| Formula | Space group | System | Method | Remark | Valence band maximum below the vacuum level [eV] | measured |
|---|---|---|---|---|---|---|
| AlGa2In2As5 (010) surface | Cm | 6.2 Å thick film | PBEsol | - | 5.1 | - |
| vacancy-ordered double perovskite TiRb2Cl6 (111) surface | Fm-3m | 11.4 Å thick film | LDA | - | 6.8 | - |
| PbSnSTe | R3m | (11-20) surface, 6.6 Å film | HSE06 | - | 4.7 | - |
| B1 CsI (110) surface | - | 13.9 Å thick film | PBE | - | 5.1 | CsI (Pm-3m): ionisation energy = 6.45 eV (photoelectric threshold) |
| zincblende HgS (110) surface | - | 12.5 Å thick film | PBEsol | - | 5.5 | HgS (phase not stated): ionisation energy = 5.9 eV (photoelectric threshold) |
| α-PbF2 (010) surface | - | 9.6 Å thick film | RPBE | - | 5.9 | - |
| MgZnCl4 | P2/m | sheet, 2 layers | PBEsol+D3(BJ) | - | 8.1 | - |
| ZnCdSe2 (11-20) surface | R3m | 6.2 Å thick film | PBE | - | 5.6 | - |
| CuNaCl2 (11-20) surface | P3m1 | 4.1 Å thick film | PBE | - | 4.5 | - |
| ZnMg5O6 | - | slab cut parallel to the (100) plane, roughly 13 Å in thickness, outermost Mg sites occupied by Sn | HSE06@PBE | - | 5.5 | - |
| HfSnS3 (010) surface | Pnma | 3.7 Å thick film | PBEsol | - | 6.3 | - |
| In2SeS | - | sheet | HSE03 | doubtful | 6.6 | - |
| LaNaO2 | - | slab cut parallel to the (110) plane, roughly 8 Å in thickness, outermost La sites occupied by Dy | PBE | - | 2.9 | - |
| wurtzite SiGe | P63mc | (11-20) surface, 5.9 Å film, hydrogen-capped | r²SCAN | - | 5.2 | - |
| rhombohedral WS2 | - | 2D slab, 4-layer stack | PBE0@PBE | doubtful | 5.5 | WS2 (R3m): ionisation energy = 5.74 eV (film, 1 layer) |
| hexagonal La2O3 (0001) surface | - | 6.0 Å thick film | PBEsol+D3(BJ)+SOC | - | 5.6 | - |
| Sn3GeS2Se6 | - | 2D slab | PBEsol | doubtful | 5.9 | - |
| zinc-blende AlAs | F-43m | (110) surface, 10.1 Å film | HSE06@PBE | - | 5.7 | AlAs (F-43m): ionisation energy = 6 eV |
| hexagonal GaS | - | 2D slab, layer count 1 | LDA | - | 6.5 | GaS (P63/mmc): ionisation energy = 6.5 eV |
| KSbSe2 (001) surface | P2/c | 12.5 Å thick film | PBE | - | 4.9 | - |
| InSb3Se3Te3 | - | neutral Te_Se (site 1 of 3) in a sheet, 20-atom host supercell | HSE06@PBE | doubtful | 5.4 | - |
| GaInO3 (0001) surface | R-3 | 18.8 Å thick film | LDA | - | 6.7 | - |
| ScGe2SbS5 | P3m1 | 2D slab, 2-layer stack | rVV10 | doubtful | 6.7 | - |
| tetragonal ZrOS (100) surface | P4/nmm | 9.0 Å thick film | PBEsol0 | - | 7.0 | - |
| Sn4Se5S3 | Cm | 2D slab, 2-layer stack | r2SCAN+D3(BJ)-ATM | doubtful | 6.4 | - |
| zircon-type ZrSiO4 (110) surface | - | 7.0 Å thick film | HSE06@PBE | - | 9.1 | - |
| FeOCl-type TiNBr | - | 2D slab, layer count 1 | PBEsol | - | 6.4 | - |
| Li5NaP2 (11-20) surface | P3m1 | 6.5 Å thick film | PBEsol | - | 3.4 | - |
| Mg2SiSe6S | R3 | 2D slab, 2-layer stack | LDA | doubtful | 5.3 | - |
| 3R-InAgO2 (11-20) surface | - | 4.9 Å thick film | optB88-vdW | - | 5.3 | - |
| rocksalt SnTe (001) surface | - | 15.7 Å thick film | LDA | - | 4.4 | - |
| ZnSiN2 | R3m | (11-20) surface, 9.3 Å film | PBE | - | 5.4 | - |